Q: What does HSE06 give for Ba₂BiNbO₆ (R-3)?
A: The calculated energy gap is 3.11 eV.
In experiments on Ba2BiNbO6 (double perovskite, R-3), the band gap is 2.8 eV (film, 300 K, UV-vis-NIR absorption).

Task: estimate the r²SCAN+rVV10 result for CaZn₂N₂ (P-3m1).
Answer: calculated energy gap 1.15 eV
In the lab, it shows a band gap of 1.8 eV (trigonal P-3m1, powder, 300 K, diffuse reflectance).

Q: What does HSE06 give for fluorite cadmium fluoride?
A: The calculated energy gap is 5.21 eV.
In the lab, it shows a band gap of 8.0 eV (approximate).

Task: estimate the DD-r²SCANH result for NaSmSe₂ (R-3m) (remark: 4f levels left out).
Answer: calculated energy gap 3.14 eV

Q: What does HSE06 give for CuInSiSe4 (I-4)?
A: The calculated energy gap is 2.15 eV.

Q: What does HSE06 give for ZrSnSe₄ (Imm2)?
A: The calculated energy gap is 1.34 eV.

Task: estimate the an optimally tuned hybrid result for normal spinel magnesium aluminate.
Answer: calculated energy gap 8.98 eV

Q: What does r²SCAN+U give for Ca₄MnFe₃O₁₀ (P2₁/c)?
A: The calculated energy gap is 0.49 eV.

Q: What does r2SCAN give for fcc rhodium?
A: The calculated energy gap is 0.00 eV.
Experiment gives it a band gap of 0 eV (a metal, no gap).

Q: What does HSE06 give for RbInTe₂ (I4/mcm)?
A: The calculated energy gap is 1.84 eV.

Q: What does HSE06 give for BaCa2MgSi2O8 (P-3)?
A: The calculated energy gap is 6.95 eV.

Q: What does HSE06 give for TiSn2O4 (P42/mbc)?
A: The calculated energy gap is 2.05 eV.
Experiment gives TiSn2O4 (P42/mbc) an optical gap of 1.5 eV (roughly, the onset of the photovoltage, at an unstated temperature, by surface photovoltage spectroscopy, on a powder).

Q: What does r2SCAN give for zinc-blende cadmium sulfide?
A: The calculated energy gap is 1.54 eV.
In the lab, CdS (F-43m) shows a band gap of 2.5 eV (β, zincblende).

Task: estimate the HSE06 result for TiGeO₄ (Cmmm).
Answer: calculated energy gap 2.97 eV

Task: estimate the HSE06 result for ZrTe₄ (P4/mcc).
Answer: calculated energy gap 0.00 eV

Q: What does HSE06 give for gamma-yttrium disilicate?
A: The calculated energy gap is 6.73 eV.

Task: estimate the DD-r²SCANH with spin-orbit coupling result for Ba2AgScO4 (P4/mmm).
Answer: calculated energy gap 3.83 eV

Task: estimate the rev-vdW-DF2 result for Pt3Se4 (R-3m).
Answer: calculated energy gap 0.00 eV

Q: What does HSE06 give for CdAlBiTe (R3m) (remark: without spin-orbit coupling)?
A: The calculated energy gap is 0.56 eV.

Task: estimate the r²SCAN+rVV10 result for KNd(CO₃)₂ (Pc) (remark: 4f levels left out).
Answer: calculated energy gap 5.00 eV

Task: estimate the HSE06 result for SrP₃ (C2/m).
Answer: calculated energy gap 0.96 eV

Q: What does r²SCAN+rVV10 give for AgZn5 (P-62m)?
A: The calculated energy gap is 0.00 eV.

Task: estimate the r²SCAN+rVV10 result for Ag₂HgSiSe₄ (I-4).
Answer: calculated energy gap 0.70 eV

Q: What does HSE06 give for Cu₂ZnGeTe₂S₂ (Fmm2)?
A: The calculated energy gap is 0.44 eV.